| crystal | symmetry | system | functional | remark | result | experiment |
|---|---|---|---|---|---|---|
| ordered AlP0.5Sb0.5 | P3m1 | ε = -1.5% along [11-20], all other strain components zero | PBEsol | doubtful: the gap is so narrow that the bands may be inverted | hole mass (harmonic mean over directions) 0.269 m_e | - |
| AgCuGa2Se4 | I-4 | -1.5% [110] uniaxial strain | MACE-MPA-0 (machine-learned potential) | - | energy relative to the unstrained cell 0.946 meV/atom; uniaxial stress, positive in tension -0.836 GPa | - |
| Al4N3F3 | C2 | +2% biaxial strain in the (001) plane, other dimensions held | PBE | doubtful | energy relative to the unstrained cell 5.310 meV/atom | - |
| brookite TiO2 | - | (010) in-plane biaxial strain of -1.6% | MACE-MPA-0+D3(BJ) (machine-learned potential) | - | volume 11 Å³/atom | unstrained TiO2 (Pbca): volume 10.72 Å³/atom (diffraction) |
| rock-salt CaSe | Fm-3m | - | PBEsol | - | volume 25 Å³/atom | - |
| LiAg2Ga | Fm-3m | - | PBE | - | density 7.489 g/cm³; mean distance to the nearest neighbour 2.761 Å; lattice constant a 6.377 Å; mean distance from the Ga site to its 8 nearest neighbours 2.761 Å | - |
| Sr4AlSbO8 | C2/m | - | PET-MAD-S 1.6 (machine-learned potential) | - | bulk modulus 123 GPa | - |
| Zr2Ta3C5 | C2/m | - | PBE | - | density of states within about 0.2 eV of the Fermi level 0.291 states/eV per atom | - |
| In4ISe2S | Cm | pressure: 1 GPa | PBEsol | - | density of states within about 0.2 eV of the Fermi level 0.458 states/eV per atom | - |
| sulvanite-type Cu3NbS4 | P-43m | - | PBE | - | lowest optical phonon at the zone centre (negative if imaginary) 85.20 cm⁻¹; mean electronic relative permittivity 6.354; long-wavelength refractive index (mean over directions) 2.521; birefringence (extraordinary less ordinary index) 0.000 | - |
| ordered Sc0.25In0.25Al0.5N | I-4 | - | PBE | - | volume 13 Å³/atom | - |
| Zr2InSe3 | P-3m1 | - | TPSS | - | calculated band gap 0.0 eV | - |
| Sc2InN3 | I4/mmm | - | PET-OMat-S (machine-learned potential) | - | shear modulus (Hill average) 117.3 GPa; Young's modulus (Hill average) 288.9 GPa; elastic constant C11 364.5 GPa; elastic constant C12 66.96 GPa; elastic constant C13 116.8 GPa; elastic constant C33 283.9 GPa | - |
| Ni3AuCu2Sn2 | Pm | (001) in-plane biaxial strain of +2.4% | PBEsol | - | lattice constant a 5.483 Å; lattice constant b 4.418 Å; lattice constant c 5.327 Å; density 10.82 g/cm³; mean distance to the nearest neighbour 2.587 Å; shortest distance from Cu to its first shell of neighbours 2.522 Å | - |
| CdHg5S6 | Pm | - | PBE | - | calculated band gap 0.0 eV | - |
| V2WP3 | P-62c | - | rev-vdW-DF2 | - | density of states within about 0.4 eV of the Fermi level 0.460 states/eV per atom | - |
| K2SrNiN6O12 | Fm-3 | pressure: 4.5 GPa | AM05 | - | largest spin moment on one atom 1.361 μB | - |
| ZrW4C5 | P-6m2 | - | PBE | - | volume 11 Å³/atom | - |
| A-type Y2O3 | - | - | r2SCAN | - | density 5.538 g/cm³; mean distance to the nearest neighbour 2.270 Å; lattice constant a 3.656 Å; lattice constant c 5.848 Å; shortest distance from Y to another atom 2.197 Å | Y2O3 (cubic, Mn2O3 type, Ia-3): density 5.01 g/cm³ (X-ray cell dimensions) |
| ordered Ge0.75Sn0.25 | P-4m2 | - | PBE | - | volume 27 Å³/atom | - |
| ordered AlTe0.25Se0.25S0.5 | P3m1 | - | PBE+D3(BJ) | - | volume 24 Å³/atom | - |
| calomel (HgCl) | - | - | rev-vdW-DF2 | - | energy of formation -0.6 eV/atom | formation enthalpy -265.22 kJ/mol for Hg2Cl2 (298 K) |
| PtZn3Se3Te | P4/mmm | - | r2SCAN | - | density 8.004 g/cm³; mean distance to the nearest neighbour 2.696 Å; lattice constant a 5.392 Å; lattice constant c 5.393 Å; mean distance from the Zn site to its 6 nearest neighbours 2.696 Å | - |
| ordered Ta0.5Nb0.5N | P321 | -1.5% [1-100] uniaxial strain | SevenNet-l3i5 (machine-learned potential) | - | energy relative to the unstrained cell 2.004 meV/atom; uniaxial stress, positive in tension -3.664 GPa | - |